DFT results

| Formula | Symmetry | Case | Functional | Remark | Result | expt. |
|---|---|---|---|---|---|---|
| Ga5AlN4Sb2 | Pmm2 | - | MACE-MPA-0 (machine-learned potential) | without LO-TO splitting | maximum zone-center phonon frequency (no LO-TO splitting) 557 cm-1 | - |
| MgZrIrAl | F-43m | - | r2SCAN+rVV10 | - | formation energy per atom -0.7 eV per atom | - |
| Mo2PtCu | Pmm2 | - | PBEsol | - | electrical resistivity at 300 K 21 micro-ohm cm | - |
| AgCu2Al3 | P-3m1 | - | PBEsol | - | ρλ product along [001] 9.244 10⁻¹⁶ Ω m² | - |
| LaReSi2 | Cmcm | fixed LaMnSi2 cell | PBEsol | without LO-TO splitting | maximum zone-center phonon frequency (no LO-TO splitting) 424 cm-1 | - |
| CoC2N2S2 | C2/m | at 1.5 GPa | PBEsol+DMFT | - | calculated VBM–CBM gap 2.1 eV | CoC2N2S2 (C2/m) at ambient pressure: band gap = 3.2 eV (powder, diffuse reflectance) |
| Ta4CuAu2 | Cmmm | - | HSE06 | without LO-TO splitting | maximum zone-center phonon frequency (no LO-TO splitting) 279 cm-1 | - |
| Ba3Sc2O6 | I4/mmm | - | AM05 | - | calculated VBM–CBM gap 2.1 eV | - |
| HfNiP | P-6m2 | -2.4% biaxial strain in the (0001) plane | PET-OMAD-S (machine-learned potential) | without LO-TO splitting | maximum zone-center phonon frequency (no LO-TO splitting) 500 cm-1 | - |
| Li2CdI4 | C2/m | - | r2SCAN | without LO-TO splitting | maximum zone-center phonon frequency (no LO-TO splitting) 309 cm-1 | - |
| TaCu2 | I4/mmm | - | PET-OMat-S (machine-learned potential) | - | V/N 14 Å^3/atom | - |
| YIrP2 | I-4m2 | - | optB88-vdW | - | density of states within about 0.2 eV of the Fermi energy 0.485 states/eV per atom; avg. Fermi velocity vF 4.304 10⁵ m/s | - |
| V10CoNi | C2/m | - | r2SCAN | - | mean Co–neighbor distance (8 nearest neighbors) 2.523 Å; mean Ni–neighbor distance (8 nearest neighbors) 2.534 Å | - |
| NiAs-type MgSe | P63/mmc | - | PBEsol | - | calculated VBM–CBM gap 2.4 eV | MgSe (zincblende, F-43m): band gap = 4.0 eV |
| Ca2Zn3CdGa2Al2 | C2 | - | r2SCAN | - | formation energy per atom -0.3 eV per atom | - |
| RhIn2 | Fm-3m | - | OFR2 | - | V/N 21 Å^3/atom | - |
| Sr2ZnAl7 | P-4m2 | - | PBEsol | - | elastic tensor component C33 129.7 GPa; elastic tensor component C44 38.57 GPa; ν_VRH 0.238; polycrystalline longitudinal elastic wave velocity vl 5.652 km/s; transverse elastic wave velocity in the polycrystal 3.314 km/s; Debye temperature from elastic constants 394.3 K | - |
| HfNb2Mo | P4/mmm | under +4.5% shear between [001] and [100] | HSE06 | without LO-TO splitting | maximum zone-center phonon frequency (no LO-TO splitting) 227 cm-1 | - |
| Sn2GeSi | P-4m2 | -0.5% biaxial strain in the (001) plane | PET-OMAD-S (machine-learned potential) | - | V/N 28 Å^3/atom | - |
| BaCa2Zn3O3S3 | R3 | - | PBEsol | - | hole effective mass mh* harmonically averaged over directions 0.463 m0; modulus of rigidity (Hill average) 32.96 GPa; VRH Young's modulus 85.65 GPa; maximum zone-centre vibrational frequency of the computational cell 527.3 cm-1; energy relative to the composition-weighted average of BaZnOS and CaZnOS in their P3m1 forms -6.618 meV/atom; ν_VRH 0.299 | - |
| ScBiS3 | R3c | - | r2SCANh | - | V/N 24 Å^3/atom | - |
| Si5GeSn4 | I-4m2 | at 2 GPa | TASK | - | calculated VBM–CBM gap 0.8 eV | - |
| γ-TaNO | - | under biaxial strain of -1.6% in the (001) plane | PBEsol | - | strain energy per atom 10.53 meV/atom; ⟨σ∥⟩ (tension positive) -7.896 GPa | - |
| MgCuAl | Cmcm | - | r2SCAN+D3(BJ) | - | calculated VBM–CBM gap 0.0 eV | - |
| In2BNAs2 | Cm | - | HSE06 | - | calculated VBM–CBM gap 0.0 eV | - |
| MnZn3Te4 | P-42m | -1.6% biaxial strain in the (110) plane | HSE06 | - | V/N 29 Å^3/atom | - |
| RhCu2Al4 | Cmmm | - | PBEsol | - | formation energy per atom -0.5 eV per atom | - |
| Cs2Mg2PSb | P4mm | - | PET-MAD-S 1.6 (machine-learned potential) | - | bulk modulus K 21 GPa | - |
| Y3Ru2Ni | P4/mmm | - | PET-OMat-S (machine-learned potential) | without LO-TO splitting | maximum zone-center phonon frequency (no LO-TO splitting) 206 cm-1 | - |
| ZrTi2O6 | Cm | - | r2SCAN+D3(BJ) | without LO-TO splitting | maximum zone-center phonon frequency (no LO-TO splitting) 813 cm-1 | - |
| NaScS2 | P-3m1 | - | PBEsol | - | formation energy per atom -1.8 eV per atom | - |
| Cd3ZnSe4 | Amm2 | - | r2SCAN | without LO-TO splitting | maximum zone-center phonon frequency (no LO-TO splitting) 195 cm-1 | - |